DFT results

Calculations on magnesium silicon nitride (R3m) with PET-OMAD-S (machine-learned potential) yield a volume per atom of 11 Å³ per atom. Calculations on Pt<sub>4</sub>GeSi<sub>3</sub> (Pm) (+1% biaxial strain in the (010) plane) with MS2 yield a mean density of states in a window of roughly ±0.2 eV centred on E<sub>F</sub> of 0.234 states/eV per atom. Calculations on KYHf<sub>2</sub>S<sub>6</sub> (Amm2) with SCAN (remark: doubtful: it includes the strain energy of another functional's geometry) yield a formation energy from the elements of -1.8 eV/atom. Calculations on β-lithium sulfate (P2<sub>1</sub>/c) (-2% uniaxial strain along [010]) with r2SCAN yield a theoretical VBM–CBM gap of 6.8 eV. With PBE, we obtain for Co2Ni2B3 (C2/c) a cell parameter a of 6.302 Å, a cell length b of 4.901 Å, a c-axis lattice parameter of 7.720 Å and a β (conventional cell) of 100.2 deg. With WC, we obtain for LiCuAl<sub>2</sub> (Fm-3m) (on the lattice of LiPdAl2) a mean density of states in a window of roughly ±0.2 eV centred on E<sub>F</sub> of 0.234 states/eV per atom and an average band velocity magnitude at E<sub>F</sub> of 8.986 10⁵ m/s. With PBEsol, we obtain for CdZnSSe (P3m1) a lowest optical-branch frequency at the BZ center (negative for an imaginary mode) of 27.05 cm^-1. Calculations on γ-TiCu (-0.8% uniaxial strain along [100]) with PBE yield a volume per atom of 14 Å³ per atom. Experiment gives unstrained TiCu (P4/nmm) a volume of 14.22 Å³/atom (diffraction). With Stillinger-Weber (force field), we obtain for zinc-blende CdTe (F-43m) (+0.5% biaxial strain in the (110) plane) a volume per atom of 35 Å³ per atom. In experiments on unstrained CdTe (F-43m), the volume is 34.01 Å³/atom (diffraction). With HSE06@PBE, we obtain for InAl<sub>2</sub>As<sub>3</sub> (C222) (-1.6% uniaxial strain along [010]) a theoretical VBM–CBM gap of 1.8 eV. With LDA (VWN), we obtain for Co<sub>3</sub>Fe<sub>5</sub> (Cmm2) (at 12 GPa) a mean density of states in a window of roughly ±0.2 eV centred on E<sub>F</sub> of 1.257 states/eV per atom, a spin polarization near E<sub>F</sub> of -26.81 % and a maximum site-projected spin moment of 2.346 Bohr magnetons. Calculations on Al<sub>3</sub>GaN<sub>4</sub> (Pm) with PET-MAD-S 1.6 (machine-learned potential) (remark: without LO-TO splitting) yield a highest Γ-point phonon frequency of 742 cm^-1. With PBEsol, we obtain for RbAgCl<sub>2</sub> (P-3m1) a formation energy from the elements of -1.1 eV/atom. With PBEsol, we obtain for NbNiAl<sub>2</sub> (I-4m2) (-1.5% biaxial strain in the (001) plane) (remark: without LO-TO splitting) a highest Γ-point phonon frequency of 394 cm^-1. With PBEsol, we obtain for β′-MgAg (+3% biaxial strain in the (001) plane, other dimensions held) a mean density of states in a window of roughly ±0.2 eV centred on E<sub>F</sub> of 0.292 states/eV per atom and an average band velocity magnitude at E<sub>F</sub> of 12.42 10⁵ m/s. With PBEsol, we obtain for cubic Laves phase LaAl2 (Fd-3m) a mean density of states in a window of roughly ±0.2 eV centred on E<sub>F</sub> of 0.642 states/eV per atom. With RPBE, we obtain for Cd<sub>3</sub>Zn<sub>3</sub>S<sub>5</sub>Se (Pmm2) (remark: doubtful) a mean density of states in a window of roughly ±0.4 eV centred on E<sub>F</sub> of 0.076 states/eV per atom. With PET-OMat-S (machine-learned potential), we obtain for Sc<sub>2</sub>In<sub>2</sub>YAlN<sub>6</sub> (Cm) (remark: without LO-TO splitting) a highest Γ-point phonon frequency of 659 cm^-1. Calculations on gadolinium cuprate (I4/mmm) (-1% uniaxial strain along [001]) with PBE yield a volume per atom of 13 Å³ per atom. As measured, unstrained Gd2CuO4 (I4/mmm) has a volume of 12.75 Å³/atom (diffraction). Calculations on PdCu<sub>5</sub>Sn<sub>2</sub> (Pm) (+0.5% uniaxial strain along [100]) with LAK yield a mean density of states in a window of roughly ±0.2 eV centred on E<sub>F</sub> of 0.284 states/eV per atom. Calculations on Li<sub>2</sub>NbBiO<sub>6</sub> (R3) (+2% biaxial strain in the (0001) plane) with PBEsol yield a volume per atom of 13 Å³ per atom. With PBEsol, we obtain for PZT 50/50 (P4mm) (+2.4% biaxial strain in the (001) plane) a theoretical VBM–CBM gap of 1.7 eV. With HSEsol, we obtain for ZrSi2O6 (C222) a theoretical VBM–CBM gap of 6.6 eV. With rVV10, we obtain for B<sub>2</sub>NP (Amm2) (at 2 GPa) a volume per atom of 12 Å³ per atom.